C6H16Cl2P2Sn (P-1): theory against experiment

Volume. Calculations give 10.81 Å³/atom with r2SCAN+rVV10. Experiment gives 11.05 Å³/atom (100 K, diffraction).